Computed values

| Formula | Space group | Case | Method | Remark | Highest Γ-point phonon frequency [1/cm] | experimental value |
|---|---|---|---|---|---|---|
| Sr2ZnO2Br2 | C2/m | - | r²SCAN+D3(BJ)-ATM | without LO-TO splitting | 699 | - |
| ZnMoO4 | P21/c | - | PET-OMat-S (machine-learned potential) | without LO-TO splitting | 933 | ZnMoO4 (P2/c): highest zone-centre phonon = 878 cm⁻¹ (powder, FT-Raman) |
| BaPb2V6O18 | C2 | under +4.5% shear between [001] and [010] | PBEsol | without LO-TO splitting | 966 | - |
| InS | Pnnm | - | r2SCAN | without LO-TO splitting | 338 | highest zone-centre phonon = 317.6 cm⁻¹ (single crystal, 300 K, Raman scattering) |
| Ag3Ga | Pm-3m | - | LDA | without LO-TO splitting | 178 | - |
| Ta2NbRu | P4/mmm | -2.25% biaxial strain in (100), no Poisson relaxation | PET-OMAD-S (machine-learned potential) | without LO-TO splitting | 263 | - |
| Co2AlGe2 | P-3m1 | -2% biaxial strain in the (0001) plane | r2SCAN | without LO-TO splitting | 387 | - |
| CdEr3N | Pm-3m | - | MACE-MPA-0 (machine-learned potential) | without LO-TO splitting | 277 | - |
| delta-AuSn | P63/mmc | +1% uniaxial strain along [11-20], other dimensions held | SOGGA | without LO-TO splitting | 168 | - |
| SrPd2P4 | I4/mmm | - | PBEsol | without LO-TO splitting | 521 | - |
| BaCa3O4 | P4/mmm | - | CAM-B3LYP+SOC | without LO-TO splitting | 523 | - |
| Mg2Zn3S3Te2 | R3m | - | PET-OMAD-S (machine-learned potential) | without LO-TO splitting | 380 | - |
| Pb4CdS3Se2 | I4mm | - | PBEsol | without LO-TO splitting | 210 | - |
| Sc2TaNbSe8 | C2 | - | r2SCAN | without LO-TO splitting | 280 | - |
| HfZn3 | P4/mmm | - | LDA | without LO-TO splitting | 230 | - |
| Pb2ScNbO6 | P4/mmm | - | PET-OMat-S (machine-learned potential) | without LO-TO splitting | 715 | - |